Computed values

r²SCAN+rVV10 run on rock-salt GaN doped with 16.7 at.% Dy (cation basis), stress-free, one quasi-random Ga40Dy8N48 cell (remark: not checked against measurements) finished: a = 4.433 Å
PBEsol run on wurtzite AlN:Zr with 6.25% cation-site substitution and 2.08% of cation sites vacant for charge compensation, (0001) film at +2% biaxial strain, one quasi-random Al44Zr3N48 cell (remark: not checked against measurements) finished: a = 3.221 Å, c = 4.879 Å
PBEsol run on wurtzite AlN with Mg on 37.5% of the cation sites and Mo on 12.5% of the cation sites, stress-free, one quasi-random Al24Mg18Mo6N48 cell (remark: not checked against measurements; an electronic state is unsure) finished: a = 3.276 Å, c = 4.990 Å
r²SCAN run on WC (P-6m2) finished: lattice constant a = 2.917 Å, lattice constant c = 2.839 Å [measured: a = 2.906, c = 2.837 Å (hexagonal WC, ceramic, X-ray diffraction)]